Simulation summary

1. Li2MgSnSe4 (P2/m): HISS volume 20.7 Å³/atom
2. Mg₂Cd₅STe₆ (R3m), (0001)-plane biaxial strain: +2.4%: PBEsol lowest optical phonon at the zone centre (negative if imaginary) 17.12 cm⁻¹
3. Sc₄As₃Se (Cmmm): HSE06 volume 20.3 Å³/atom
4. L12 trititanium aluminide: r2SCAN-L volume 16.4 Å³/atom [measured: Ti3Al (P63/mmc): volume = 16.72 Å³/atom (300 K, diffraction)]
5. LiAgTaNbO₆ (R3): PBEsol formation energy -2.30 eV/atom
6. monoclinic aluminium niobate (C2/m): PBEsol computed band gap 3.57 eV
7. Na₂PtSe₂ (Cmc2₁): HSE06 computed smallest direct gap 2.432 eV
8. CsCl-type RhIn (Pm3̄m), biaxially strained by +1.6% in the (110) plane, cell otherwise fixed: r2SCAN mean distance to the nearest neighbour 2.790 Å, shortest distance from Rh to its first shell of neighbours 2.790 Å, longest distance from Rh to its first shell of neighbours 2.819 Å
9. Ga₂Al₂BP₅ (R3m): PET-OMat-S+D3(BJ) (machine-learned potential) bulk modulus 95 GPa
10. LaCu₂Ga₃ (P6/mmm), (101̄0)-plane biaxial strain: -1.6%: HISS (remark: doubtful) energy relative to the unstrained cell 4.385 meV/atom
11. Pd₁₀ZnAg (C2/m): PBEsol density of states within about 0.4 eV of the Fermi level 1.253 states/eV per atom, shear modulus (Hill average) 54.20 GPa, Young's modulus (Hill average) 148.4 GPa, Poisson's ratio (Hill average) 0.369, longitudinal speed of sound in a polycrystal 4.724 km/s, transverse speed of sound in a polycrystal 2.149 km/s
12. Gd3As2Bi (P-3m1): r2SCAN formation energy -1.50 eV/atom
13. Nb₅Mn (Cmmm): HSE06 density of states within about 0.2 eV of the Fermi level 0.773 states/eV per atom
14. Pt₃Hg₂ (P3̄m1): HSE06 volume 17.1 Å³/atom
15. AuInTe₄ (C2/m): r2SCAN volume 30.1 Å³/atom
16. ordered Zr₁.₅Ti₀.₅N₂O (Amm2): PBEsol (remark: doubtful: it relaxed to a cell whose proportions differ from the given one's by over 8%) electron effective mass 0.32 m_e